DFT results

PBEsol run on BaSn2 (P6/mmm) finished: V/N = 34.2 Å³/atom [lab value: BaSn2 (P-3m1): volume = 34.65 Å³/atom (293 K, diffraction)]
PBEsol run on rhombohedral barium stannate (R3̄, #148), at 20 GPa finished: V/N = 13.5 Å³/atom [lab value: BaSnO3 (Pm-3m) at ambient pressure: volume = 13.87 Å³/atom (diffraction)]
PBEsol run on orthorhombic RhMoO₅ (Amm2, #38), at 2 GPa finished: V/N = 12.6 Å³/atom
MACE-MPA-0 (machine-learned potential) run on cubic neptunium arsenide (Fm3̄m, #225) finished: V/N = 24.6 Å³/atom [lab value: volume = 24.67 Å³/atom (diffraction)]
r²SCAN run on tetragonal IrPtAg₃Al₅ (P4mm, #99) finished: V/N = 15.5 Å³/atom
PBEsol run on rhombohedral Hf₂Mn₃Ga (R3̄m, #166), at 5 GPa finished: V/N = 13.9 Å³/atom
SevenNet-0 (machine-learned potential) run on NbNiAs (P-62m) finished: V/N = 14.4 Å³/atom
r²SCAN run on orthorhombic Co₃Au₂AgPb₂ (Amm2, #38) finished: V/N = 18.7 Å³/atom
PBEsol run on rhombohedral FrCrF₆ (R3̄m, #166), spin-polarized, FM finished: V/N = 18.0 Å³/atom
PET-MAD-S 1.6 (machine-learned potential) run on tetragonal Cr₅B₃ (I4/mcm, #140) finished: V/N = 9.0 Å³/atom [lab value: volume = 9.91 Å³/atom (diffraction)]
PBEsol run on tetragonal PtNi₂Ga (I4̄m2, #119), at 10 GPa finished: V/N = 11.8 Å³/atom
r²SCAN run on tetragonal CaMgSn₂P₄ (I4̄, #82) finished: V/N = 26.9 Å³/atom
MACE-MPA-0 (machine-learned potential) run on trigonal Ir₃CuAl₆ (P3m1, #156), biaxially strained by +2% in the (0001) plane finished: V/N = 16.1 Å³/atom
r2SCAN+D3(BJ)-ATM run on orthorhombic Hf₅C₄As (Immm, #71) finished: V/N = 13.8 Å³/atom
r²SCAN run on rhombohedral Cu₈In₃Sn (R3m, #160) finished: V/N = 14.7 Å³/atom
r²SCAN run on tetragonal Na₂SrSnSe₄ (I4̄2m, #121) finished: V/N = 29.0 Å³/atom